Computed values

As measured, WO3 (phase not stated) has a band gap of 2.8 eV (indirect, approximate). B3PW91 predicts that WO3 in Pbcn has a calculated max. energy gap near E<sub>F</sub> of 2.958 eV and a calculated occupied-unoccupied gap of 2.958 eV.
HSE06 predicts that As substituting for Bi in K4ZnBi2 in C2221 (1 in 8) has a calculated max. energy gap near E<sub>F</sub> of 0.957 eV and a calculated occupied-unoccupied gap of 0.957 eV.
r²SCANh gives SbBrCl<sub>3</sub> in P1 (remark: doubtful) a calculated max. energy gap near E<sub>F</sub> of 2.323 eV.
HSE06 predicts that RbTlBr<sub>3</sub> in R-3 has a calculated max. energy gap near E<sub>F</sub> of 1.766 eV and a calculated occupied-unoccupied gap of 1.630 eV.
r²SCAN+rVV10 gives a neutral B vacancy (V<sub>B</sub>) in thallium(I) orthoborate in P6<sub>3</sub>/m (supercell of 28 atoms) a calculated max. energy gap near E<sub>F</sub> of 1.296 eV and a calculated occupied-unoccupied gap of 0.000 eV.
In the lab, undoped YTaO4 (C2/c) shows a band gap of 5.0 eV (transmittance). DD-r²SCANH predicts that Ir substituting for Y in M-YTaO4 in C2/c (1 in 4) has a calculated max. energy gap near E<sub>F</sub> of 4.086 eV and a calculated occupied-unoccupied gap of 4.086 eV.
HSE06+D3(BJ) predicts that Ge substituting for Ga (site 2 of 4) in Ga2SeS in P-6m2 (1 in 24) (remark: doubtful) has a calculated max. energy gap near E<sub>F</sub> of 0.767 eV and a net spin magnetisation per cell of 1 Bohr magnetons.
Experiment gives undoped BeSe (F-43m) a band gap of 4.2 eV. HSE06 gives Ru substituting for Be in zinc-blende BeSe in F-43m (1 in 27) a calculated max. energy gap near E<sub>F</sub> of 0.469 eV, a calculated occupied-unoccupied gap of 0.401 eV, a net spin magnetisation per cell of 2 Bohr magnetons and a largest atomic spin magnetic moment of 1.393 Bohr magnetons.
r²SCAN predicts that Ga<sub>7</sub>Te<sub>10</sub> in R32 has a calculated max. energy gap near E<sub>F</sub> of 1.160 eV and a calculated occupied-unoccupied gap of 1.160 eV.
r²SCAN+D4 gives SrCa2O3 in P-3m1 a calculated max. energy gap near E<sub>F</sub> of 3.922 eV and a calculated occupied-unoccupied gap of 3.922 eV.
As measured, undoped Mg3N2 (anti-bixbyite, Ia-3) has a band gap of 2.8 eV. r²SCAN predicts that Ge on the N site (Ge<sub>N</sub>) (site 2 of 2) in α-trimagnesium dinitride (1 in every 16 substituted) has a calculated max. energy gap near E<sub>F</sub> of 0.521 eV and a calculated occupied-unoccupied gap of 0.432 eV.
HISS predicts that Bi substituting for Si in SiWO5 in C2/c (1 in 4) has a calculated max. energy gap near E<sub>F</sub> of 2.140 eV, a calculated occupied-unoccupied gap of 1.225 eV, a net spin magnetisation per cell of 1 Bohr magnetons and a largest atomic spin magnetic moment of 0.232 Bohr magnetons.
HSE06 gives As on the Ge site (As<sub>Ge</sub>) in Ga<sub>2</sub>GeS in I-42d (1 in every 8 substituted) a calculated max. energy gap near E<sub>F</sub> of 1.366 eV and a calculated occupied-unoccupied gap of 0.000 eV.
When ZnTa2O6 (Pbcn) is measured, the band gap is 4.36 eV. HISS predicts that zinc tantalate in P4<sub>2</sub>/mnm has a calculated max. energy gap near E<sub>F</sub> of 5.349 eV and a calculated occupied-unoccupied gap of 5.349 eV.
HSE06 gives Cl substituting for F (site 1 of 4) in MgAu2F8 in P21/c (1 in 32) (remark: doubtful: it relaxed to a cell whose proportions differ from the given one's by over 8%) a calculated max. energy gap near E<sub>F</sub> of 3.730 eV and a calculated occupied-unoccupied gap of 3.730 eV.
r²SCAN predicts that CsBeCuS2 in Cmme has a calculated max. energy gap near E<sub>F</sub> of 1.986 eV and a calculated occupied-unoccupied gap of 1.986 eV.
In experiments on undoped MgO (Fm-3m), the band gap is 7.8 eV. HSE06 predicts that Au on the Mg site (Au<sub>Mg</sub>) in B1 magnesium monoxide (1 in every 16 substituted) (remark: doubtful) has a calculated max. energy gap near E<sub>F</sub> of 2.167 eV.
DD-RSH-CAM gives a neutral S vacancy (site 1 of 2) in Cd2SSe in I212121 (32-atom cell) a calculated max. energy gap near E<sub>F</sub> of 2.319 eV and a calculated occupied-unoccupied gap of 2.319 eV.
HSE06 gives In<sub>2</sub>Ga<sub>2</sub>PSb<sub>3</sub> in Pmm2 a calculated max. energy gap near E<sub>F</sub> of 0.278 eV and a calculated occupied-unoccupied gap of 0.278 eV.
HISS gives Ni on the Zn site (Ni<sub>Zn</sub>) in ilmenite-type zinc metagermanate (1 in every 8 substituted) a calculated max. energy gap near E<sub>F</sub> of 5.739 eV, a calculated occupied-unoccupied gap of 5.739 eV, a net spin magnetisation per cell of 2 Bohr magnetons and a largest atomic spin magnetic moment of 1.776 Bohr magnetons.
HSE06 gives Cu on the Ag site (Cu<sub>Ag</sub>) in Ag<sub>2</sub>HgGeSe<sub>3</sub>Te in Cm (1 in every 8 substituted) a calculated max. energy gap near E<sub>F</sub> of 0.418 eV and a calculated occupied-unoccupied gap of 0.418 eV.
In the lab, undoped SrTa2O6 (orthorhombic, Pnma) shows a band gap of 4.4 eV. PBEsol predicts that Bi substituting for Sr in SrTa2O6 in Pnma (1 in 4) has a calculated max. energy gap near E<sub>F</sub> of 3.157 eV and a calculated occupied-unoccupied gap of 0.000 eV.
HSE06 gives a neutral Mo vacancy (V<sub>Mo</sub>) in YMoN<sub>3</sub> in Ama2 (supercell of 30 atoms) (remark: doubtful: a hybrid seldom loses a moment, so this one has probably kept a false state from its start) a calculated max. energy gap near E<sub>F</sub> of 1.167 eV, a calculated occupied-unoccupied gap of 1.167 eV, a net spin magnetisation per cell of 0.000 Bohr magnetons and a largest atomic spin magnetic moment of 0.048 Bohr magnetons.
r²SCAN predicts that Cd on the In site (Cd<sub>In</sub>) in InSeS in P2<sub>1</sub>/c (1 in every 8 substituted) has a calculated max. energy gap near E<sub>F</sub> of 1.599 eV and a calculated occupied-unoccupied gap of 0.000 eV.